{"formula": "SnSiS2Se2", "sg": "P2/m", "xc": "PBE+D3(BJ)", "heat of formation [eV/atom]": -0.44}
{"formula": "alpha-strontium disilicide", "xc": "PBE", "heat of formation [eV/atom]": -0.32, "expt.": "SrSi2 (I41/amd): formation enthalpy = -120.9 kJ/mol (298 K, Knudsen effusion mass spectrometry and weight loss)"}
{"formula": "scandium orthoaluminate (ScAlO3)", "sg": "#9", "xc": "r2SCAN+rVV10", "remark": "doubtful: it includes the strain energy of another functional's geometry", "heat of formation [eV/atom]": -3.50}
{"formula": "Sr2SnRuO6", "sg": "I4/m", "xc": "PBE", "heat of formation [eV/atom]": -1.88}
{"formula": "AlInO3", "sg": "#155", "xc": "PBE", "heat of formation [eV/atom]": -2.20}
{"formula": "TlSe-type TlInTe2", "xc": "PBE", "remark": "doubtful: it includes the strain energy of another functional's geometry", "heat of formation [eV/atom]": -0.18}
{"formula": "PdCo3GeSi3", "sg": "#146", "xc": "PBEsol", "remark": "doubtful: it includes the strain energy of another functional's geometry", "heat of formation [eV/atom]": -0.50}
{"formula": "Y4PSe3", "sg": "#221", "xc": "SevenNet-l3i5 (machine-learned potential)", "heat of formation [eV/atom]": -1.78}
{"formula": "MoHfO5", "sg": "#107", "xc": "PBE", "heat of formation [eV/atom]": -2.44}
{"formula": "IrCuAl4", "sg": "P4/mmm", "xc": "PET-OMat-S (machine-learned potential)", "heat of formation [eV/atom]": -0.35}
{"formula": "TaSrP2Cl", "sg": "#46", "xc": "PBEsol", "heat of formation [eV/atom]": -0.96}
{"formula": "CoPtGeSi", "sg": "Pm", "xc": "MACE-MPA-0 (machine-learned potential)", "heat of formation [eV/atom]": -0.46}
{"formula": "Au8S", "sg": "Immm", "xc": "AM05", "remark": "doubtful: it includes the strain energy of another functional's geometry", "heat of formation [eV/atom]": 0.29}
{"formula": "zinc(II) oxide (ZnO)", "xc": "LDA", "heat of formation [eV/atom]": -1.78, "expt.": "formation enthalpy = -84.4 kcal/mol (298 K)"}
{"formula": "Sn2Y3Ca3", "sg": "#47", "xc": "PBE", "heat of formation [eV/atom]": -0.35}
{"formula": "KScHf2O6", "sg": "I-42m", "xc": "PBEsol", "remark": "doubtful", "heat of formation [eV/atom]": -3.14}